DFT results

| Formula | Space group | Functional | Result | measured |
|---|---|---|---|---|
| Ca2HfO5Zn | #62 | HSE06 | computed least direct gap 5.10 eV | - |
| AlGaO3 | #12 | HSE06 | computed least direct gap 5.25 eV | AlGaO3 (alloy, R-3c): band gap 6.45 eV (film, XPS energy-loss onset) |
| MgZrCl6 | P-31c | HSE06 | computed least direct gap 4.88 eV | - |
| MoB6O12 | R-3 | HSE06 | computed least direct gap 4.10 eV; computed band gap with spin-orbit coupling 3.92 eV | - |
| Al2N4SiZn | #7 | HSE06 | computed least direct gap 5.07 eV | - |
| potassium metaphosphate | #198 | BEEF-vdW | computed least direct gap 4.92 eV | - |
| AgK2S3Sb | #198 | HSE06 | computed least direct gap 3.06 eV; computed band gap with spin-orbit coupling 2.94 eV | - |
| NaTiVO4 | Pnma | HSE06 | computed least direct gap 2.19 eV | - |
| LaCuO3 | R-3c | HSE06 | computed least direct gap 2.34 eV; density 7.27 g/cm³; energy above competing phases 72 meV/atom | - |
| Ga2KNaTe4 | #15 | HSE06 | computed least direct gap 1.89 eV; computed band gap with spin-orbit coupling 1.67 eV | - |
| GeSi3 | #166 | HSE06 | computed least direct gap 0.95 eV; computed band gap with spin-orbit coupling 0.92 eV | - |
| CaGd3LuSi3O13 | P63 | HSE06 | computed least direct gap 6.27 eV | - |